First-principles data

crystal  symmetry  method  a-axis lattice constant [Å]  cell parameter along the b axis [Å]  unit cell dimension c [Å]  interaxial angle β [deg]  expt.
CuNb3O8  P21/c, #14  AM05  7.517  5.033  15.281  107.38  a = 7.536 Å (powder X-ray diffraction, on the paper's own axes)